DFT results

Within r2SCAN, vanadium digermanide in I4/mmm ([001]–[110] shear strain: +1.8%) is found to have an avg. NN distance r_NN of 2.631 Å, a minimum distance from V to its nearest neighbors of 2.631 Å and a largest V–ligand distance in the first coordination shell of 2.773 Å.
titanium monoxide in P-6m2 was studied in HSE06, where its DOS near E_F (about ±0.4 eV) equals 0.042 states/eV per atom.
ScSbSe3 in P2_1/m (+1% axial strain in the [100] direction) was studied in rVV10, where its lowest Γ-point phonon frequency excluding acoustic modes (imaginary reported as negative) equals 48.69 cm-1.
ordered BaAu2Al0.5Ga0.5Ge in C222 was studied in HSE06, where its formation energy from the elements equals -0.51 eV atom⁻¹.
SnHfS2Se2 in C2 was studied in PET-OMAD-S (machine-learned potential) (remark: without LO-TO splitting), where its highest optical phonon frequency at Γ equals 309 cm-1.
bcc molybdenum (+0.8% (111) biaxial strain) was studied in HSE06, where its calculated band-gap energy equals 0.00 eV. Experiment gives unstrained Mo (Im-3m) a band gap of 0 eV (a metal, no gap).
TaNb2Si2 in P4/mbm was studied in PBEsol, where its DOS near E_F (about ±0.2 eV) equals 0.617 states/eV per atom, its modulus of rigidity (Hill average) equals 124.6 GPa, its modulus of elasticity (Hill average) equals 312.6 GPa, its second-order elastic constant C11 equals 377.9 GPa, its second-order elastic constant C12 equals 148.7 GPa and its second-order elastic constant C13 equals 137.0 GPa.
Within PET-MAD-S 1.6 (machine-learned potential), LaCuSb2 in P4/nmm (remark: without LO-TO splitting) is found to have a highest optical phonon frequency at Γ of 162 cm-1.
Within r2SCAN, Ca3HgF8 in Pm-3m is found to have a volume of 13.7 Å³/atom.
Within HSE06, BaAu2Ga2 in I4/mmm is found to have a K_0 of 56 GPa.
YTaC2 in R-3m was studied in HSE06, where its DOS near E_F (about ±0.2 eV) equals 0.115 states/eV per atom.
SrAuBi in F-43m was studied in AM05, where its DOS near E_F (about ±0.4 eV) equals 0.161 states/eV per atom.
Within v2-sregTM, Cu2HgPbS4 in I-42m is found to have a DOS near E_F (about ±0.2 eV) of 0.268 states/eV per atom.
Fr2CuAgTiS4 in C222 (+2% uniaxial strain along [010]) was studied in r2SCAN, where its calculated band-gap energy equals 1.74 eV.
YNi4Cu in F-43m was studied in HSE06, where its formation energy from the elements equals -0.21 eV atom⁻¹.
Within LDA, L12 Pd3Sn in Pm-3m is found to have a volume of 15.3 Å³/atom. Measurements on Pd3Sn (Pm-3m) find a volume of 15.61 Å³/atom (diffraction).
CaPtSe6 in P-1 was studied in TASK (remark: doubtful), where its reciprocal of the direction-averaged inverse hole effective mass equals 0.461 mₑ.
Within r2SCAN+D3(BJ), beta-NaFeO2-type magnesium silicon nitride is found to have a lowest Γ-point phonon frequency excluding acoustic modes (imaginary reported as negative) of 223.4 cm-1, a ⟨ε_∞⟩ of 4.061 and a long-wavelength index of refraction (isotropic average) of 2.015.
Ti3W3Al2C4 in P3m1 was studied in AM05, where its DOS near E_F (about ±0.4 eV) equals 0.385 states/eV per atom.
BaAu3Ga2 in P6/mmm was studied in PBEsol, where its lowest Γ-point phonon frequency excluding acoustic modes (imaginary reported as negative) equals 35.46 cm-1, its phonon-limited basal-plane resistivity at 300 K equals 67.68 uOhm cm, its phonon contribution to the c-axis resistivity at 300 K equals 24.84 uOhm cm, its electron-phonon coupling strength λ equals 1.137 and its 300 K electron mean free path equals 2.977 nm.
Within HSE12, InAl3AsBi3 in R3m (on the lattice of InAl3AsSb3) is found to have a calculated band-gap energy of 0.00 eV.
YRhPtZn in F-43m was studied in HSE06, where its lowest Γ-point phonon frequency excluding acoustic modes (imaginary reported as negative) equals 112.9 cm-1.
TaWCo4 in Cmmm (fixed TaWMo4 cell) was studied in r2SCAN (remark: doubtful), where its lowest Γ-point phonon frequency excluding acoustic modes (imaginary reported as negative) equals 81.30 cm-1.
Cs2Mg3Zr2S8 in P-1 was studied in PBEsol, where its calculated band-gap energy equals 1.90 eV.